DFT results

cubic Si3N4 (Fd-3m, no. 227), on the lattice of Ge3N4 | r2SCAN+D3(BJ) | mean electronic relative permittivity: 5.641 | long-wavelength refractive index (mean over directions): 2.375 | birefringence (extraordinary less ordinary index): 0.000 [lab value: unstrained Si3N4 (P63/m): electronic permittivity = 4; unstrained Si3N4 (amorphous): refractive index = 2.05]
trigonal GeSi5C6 (P3m1, no. 156), on the lattice of SnSi5C6 | GFN1-xTB (tight binding) | mean electron mass: 0.67 electron masses
monoclinic MoVSn2Se8 (P2/m, no. 10), at 2 GPa | rev-vdW-DF2 | longest distance from V to its first shell of neighbours: 2.510 Å | change in volume: -4.286 %
trigonal CaCd2As2 (P-3m1, no. 164), -1.5% biaxial strain in the (0001) plane, other dimensions held | SevenNet-0 (machine-learned potential) (remark: without LO-TO splitting) | top optical phonon: 166 cm⁻¹